Calculated properties

## BCT-zinc monoxide, at p = 3 GPa
Tersoff (force field) results
atomic volume: 12.7 Å^3/atom
experiment: ZnO (P63mc) at ambient pressure: volume = 11.90 Å³/atom (298 K, diffraction)